DFT results

Ta₄SbC₂As in #187 by MACE-MPA-0 (machine-learned potential) → E_form -0.48 eV/atom
TaPt in Pmma by DFT-PBEsol → lowest optical-branch frequency at the BZ center (negative for an imaginary mode) 68.15 cm⁻¹
Ta3NbN4 in P-6m2 by hybrid DFT (HSE06) (remark: doubtful: it includes the strain energy of another functional's geometry) → E_form -1.29 eV/atom
In2Al2AsSb3 in Pmm2 by evGW0@r2SCAN → calculated band gap 1.11 eV
HfWS₂Te₂ in #156 by optPBE-vdW → DOS within ~0.2 eV of EF 0.283 states/eV per atom
HfZr₄S₃Se₇ in #156 by PET-OMat-S+D3(BJ) (machine-learned potential) → C44 16.61 GPa, Poisson's ratio from the Hill-averaged bulk and shear moduli 0.225
Sc₂TiAlC in #123 by hybrid DFT (HSE06) (remark: doubtful: it includes the strain energy of another functional's geometry) → E_form -0.68 eV/atom
ordered GeS₀.₅Se₀.₅ in #166 by DFT (r2SCAN) → volume per atom 20.8 Å³ per atom
Ti₃NbCN₃ in #25 by DFT (r2SCAN) → volume per atom 10.0 Å³ per atom
β1-trinickel silicide, +4.5% shear, axes [110] and [001] by DFT-PBEsol → lowest optical-branch frequency at the BZ center (negative for an imaginary mode) 197.5 cm⁻¹
AlBNP in #156, -1% [11̄00] uniaxial strain by hybrid DFT (HSE06) → calculated band gap 2.02 eV
Sn₈SSe₆Te in #65, using the Pb₈SSe₆Te cell parameters by hybrid DFT (HSE06) → calculated band gap 0.00 eV
SrCaMgGa in #216 by hybrid DFT (HSE06) → E_form -0.21 eV/atom
PbO2 in Pnma by DFT-PBEsol → E_form -0.84 eV/atom; vs expt.: PbO2 (tetragonal, P42/mnm): formation enthalpy = -277.4 kJ/mol (298 K)
Mg2EuAs2 in P-3m1 by DFT-PBEsol → ρ 4.976 g/cc, mean nearest-neighbor separation 2.736 Å, lattice parameter along the a axis 4.362 Å, c 7.098 Å, ⟨d⟩ from the Eu site to its 6 NNs 3.081 Å; vs expt.: a = 4.393, c = 7.321 Å (X-ray diffraction)
Nb₄Si₃GeTe₄ in #121 by r2SCAN+D3(BJ) → DOS within ~0.4 eV of EF 0.447 states/eV per atom
9R-barium ruthenate in #166, -3.6% [112̄0] uniaxial strain by DFT (LDA) (remark: doubtful: the average over energy may be far from the value at the Fermi level itself, and can even change the other way) → DOS within ~0.4 eV of EF 0.560 states/eV per atom
BaSr₃AsBiO in #107 by DFT (r2SCAN) → volume per atom 31.0 Å³ per atom
ordered Cd₀.₅Hg₀.₅Se in #156, superlattice period 4 + 4 by DFT (r2SCAN) → ρ 6.688 g/cc, mean nearest-neighbor separation 2.666 Å, lattice parameter along the a axis 4.356 Å, c 28.46 Å, average bond length from Cd to its 4 closest atoms 2.660 Å, average bond length from Hg to its 4 closest atoms 2.675 Å
YZrCu2Sn2 in P-6m2 by DFT (r2SCAN) → ρ 7.422 g/cc, mean nearest-neighbor separation 2.720 Å, lattice parameter along the a axis 4.401 Å, c 7.263 Å, ⟨d⟩ from the Sn site to its 3 NNs 2.590 Å
LiAlGe in #216 by HSE12s → calculated Eg (direct) 2.187 eV
SrCa₅Se₆ in #12 by DFT (r2SCAN) → orientationally averaged effective hole mass (harmonic average) 0.436 m_e
Pd₃Zn in #221 by hybrid DFT (HSE06) (remark: without LO-TO splitting) → ω_max(Γ) 218 cm⁻¹
MgHfPtZn in F-43m, +1.5% biaxial strain in the (001) plane, other dimensions held by hybrid DFT (HSE06) → calculated band gap 0.00 eV
PbMgSSe in #12 by GW (G₀W₀@r2SCAN) → calculated Eg (direct) 2.905 eV
Mo₂SiP in #99 by PET-OMat-S (machine-learned potential) → E_form -0.43 eV/atom
ZrRh₂Cu in #123 by DFT-PBEsol → volume per atom 14.5 Å³ per atom
Mg₃Zn₄O₇ in #160, +1% (0001) biaxial strain by AM05 → calculated band gap 1.42 eV
GaAl₂PAs₂ in #119 by PET-OMat-S (machine-learned potential) → E_form -0.47 eV/atom
GaAlBP₃ in #20 by DFT-PBEsol → lowest optical-branch frequency at the BZ center (negative for an imaginary mode) 114.5 cm⁻¹, mean electronic dielectric constant ε∞ 10.69, direction-averaged lattice contribution to the thermal conductivity at 300 K 39.29 W/(m·K), direction-averaged lattice contribution to the thermal conductivity at 300 K with every element isotopically pure 40.67 W/(m·K), polarization-averaged long-wavelength refractive index 3.269
Sc₃GaAlN₅ in #160, +1.5% [0001] uniaxial strain by DFT (r2SCAN) → static εr 11.6
PdPtF₆ in #148, +1% [0001] uniaxial strain by DFT (r2SCAN) → lattice parameter along the a axis 5.007 Å, c 14.63 Å, ρ 6.518 g/cc, mean nearest-neighbor separation 1.988 Å, maximum distance from F to its first-shell neighbors 2.109 Å; vs expt.: unstrained PdPtF6 (R-3): a = 5.038, c = 14.316 Å (single crystal, X-ray diffraction)